DFT results

| formula | symmetry | case | functional | mean atomic volume [Å3/atom] | experimental value |
|---|---|---|---|---|---|
| TlInS2-III | P63/mmc | +2% biaxial strain in the (11-20) plane | MACE-MPA-0 (machine-learned potential) | 25.4 | unstrained TlInS2 (P63/mmc): volume 23.43 Å³/atom (diffraction) |
| Ti₂Fe₄SnC | P4/mmm | - | PET-OMat-S (machine-learned potential) | 11.9 | - |
| KBaHfNbO₆ | F4̄3m | - | GGA-PBEsol | 13.5 | - |
| TiVO₄ | I4̄m2 | - | GGA-PBE | 11.4 | - |
| KFeSe2 | C2/c | +2% biaxial strain in the (001) plane | r²SCAN | 29.1 | - |
| Pb2ZrTiO6 | R3m | -1% biaxial strain in the (0001) plane | r²SCAN | 13.4 | - |
| KPb₂PCl₂ | P6̄m2 | under 2 GPa | GGA-PBEsol | 26.6 | - |
| iridium | - | - | GGA-PBE | 14.5 | volume 14.15 Å³/atom (diffraction) |
| Ba₂YCu₃O₈ | P4/mmm | -1% biaxial strain parallel to (001) | r²SCAN | 12.1 | - |
| Zn₂VP₂O₉ | I4cm | - | PBE+U | 13.5 | volume 12.85 Å³/atom (293 K, diffraction) |
| ordered In₀.₅Ga₁.₅O₃ | Cm | +3% biaxial strain parallel to (001) | SevenNet-0 (machine-learned potential) | 12.4 | - |
| vacancy-ordered double perovskite potassium hexabromoplatinate | - | - | GGA-PBE | 32.8 | volume 30.80 Å³/atom (diffraction) |
| InGaAlAs3 | P3m1 | - | MACE-MPA-0 (machine-learned potential) | 25.6 | - |
| In₄P₃N | P4̄3m | +1.6% biaxial strain parallel to (001) | MACE-MPA-0 (machine-learned potential) | 23.7 | - |
| Ta | Im-3m | +0.5% biaxial strain in the (001) plane | EAM (force field) | 18.1 | unstrained Ta (Im-3m): volume 18.06 Å³/atom (diffraction) |
| Ce₂ZrO₆ | P3̄m1 | - | GGA-PBEsol | 12.3 | - |
| Li₂AuGa | F4̄3m | under 5 GPa | r2SCAN+SOC | 13.7 | Li2AuGa (F-43m) at ambient pressure: volume 14.81 Å³/atom (diffraction) |
| B1 scandium nitride | - | - | BLYP | 11.9 | volume 11.39 Å³/atom (diffraction) |
| Ca2SO | P4/mmm | - | r2SCAN+rVV10 | 18.8 | - |
| Sr₃Cd | Fm3̄m | - | GGA-PBE | 41.8 | - |
| ordered Sn₀.₅Ge₀.₂₅Si₀.₂₅ | Pmm2 | -2% biaxial strain parallel to (001) | DFT-LDA | 26.3 | - |
| CaRuO2Se | P4/mmm | - | DFT-LDA | 15.3 | - |
| pyrite-type copper diselenide | - | - | GGA-PBEsol | 18.4 | CuSe2 (Pnnm): volume 19.43 Å³/atom (diffraction) |
| ordered W₀.₅Mo₀.₅Se₂ | P3̄m1 | - | rev-vdW-DF2 | 20.5 | - |
| HfSeTe | P3m1 | -1.5% uniaxial strain along [1-100] | PBE+D3(BJ) | 26.2 | - |
| PtAu | P6̄m2 | +1% strain applied along the [0001] axis | EAM (force field) | 16.1 | - |
| tungsten(VI) oxide | P4̄2₁m | -0.75% biaxial strain parallel to (001) | GGA-PBE | 14.2 | unstrained WO3 (P21/c): volume 13.22 Å³/atom (diffraction) |
| wurtzite Si₀.₅Ge₀.₅ | - | - | PBE+SOC | 22.1 | - |
| TaNbV3Mn | R3m | +2% biaxial strain in the (0001) plane | PET-MAD-S 1.6 (machine-learned potential) | 14.9 | - |
| Ba₂RuTaO₆ | P4/mmm | - | GGA-PBE | 13.7 | - |
| ETO | Pm3̄m | +0.5% biaxial strain parallel to (001) | GGA-PBEsol | 11.8 | unstrained EuTiO3 (Pm-3m): volume 11.91 Å³/atom (diffraction) |
| FeCoNi₂ | Pmm2 | -2% biaxial strain parallel to (001) | MEAM (force field) | 11.0 | - |